First-principles data

Formula	Symmetry	Case	measured	Method	Remark	Result
Fr5BrClI3	P-1	P1 order with 42% unlike pairs	-	PET-MAD-S 1.6 (machine-learned potential)	-	Hill shear modulus 4.21 GPa; E_VRH 10.91 GPa; highest Γ-point phonon frequency of the simulation cell 81.99 cm⁻¹; energy per atom referenced to the Cm-ordered phase with 37% unlike pairs 1.136 meV atom⁻¹; Poisson's ratio (Hill) 0.295; longitudinal sound velocity vl (polycrystalline) 1.732 km/s
Ca1 Pd2 Pt1	#123	-	-	PBEsol	-	lowest optical phonon frequency at Γ (imaginary shown as negative) 121.2 cm⁻¹
CO2 phase III	-	-	-	PBEsol+D3	-	hole effective mass (harmonic mean over directions) 2.529 m_e
CH3Cl	Cmc21	-	-	AFQMC	-	cohesive energy 3.501 eV/atom
Ca1 Pt3 Zr2	#123	-	-	PET-OMat-S (machine-learned potential)	-	bulk modulus B 108 GPa
Mg2InBi5	I4/mmm	-	-	r²SCAN	doubtful: it relaxed to a cell whose proportions differ from the given one's by over 8%	lowest optical phonon frequency at Γ (imaginary shown as negative) -56.80 cm⁻¹
Al4 Co4 Nb1 Ta1 Ti2	#8	(001)-plane biaxial strain: +1.5%	-	PET-OMat-S (machine-learned potential)	-	atomic volume 14.3 Å^3/atom
S4 Sn3 Te2	#164	in the Ti3S4Te2 lattice	-	r2SCAN+rVV10	-	average nearest-neighbour interatomic distance 2.626 angstrom; average distance from the Sn site to its first coordination shell 2.533 angstrom
HBr phase III	Cmc21	-2.4% biaxial strain in the (001) plane	unstrained HBr (Cmc21): volume 23.36 Å³/atom (diffraction)	MACE-MPA-0+D3(BJ) (machine-learned potential)	-	atomic volume 23.2 Å^3/atom
Tl2LiGaF6	Fm-3m	-	-	PBEsol	-	Poisson's ratio (Hill) 0.376
Li1 O8 Sb3	#12	-	-	PBEsol	doubtful	hole effective mass (harmonic mean over directions) 1.643 m_e
La1 O6 Os1 Ra2	#225	(001)-plane biaxial strain: +3%	-	r²SCAN	-	magnetization M 0.30 Bohr magnetons per atom